DFT results

compound; symmetry; system; functional; mean atomic volume [Å³/atom]; experimental value
Na3OCl; Pm-3m; +2% biaxial strain in the (111) plane; PBEsol+D3(BJ); 17.6; unstrained Na3OCl (Pm-3m): volume 18.18 Å³/atom (diffraction)
MoTaSe4; P-6m2, hexagonal; -; LDA; 20.1; -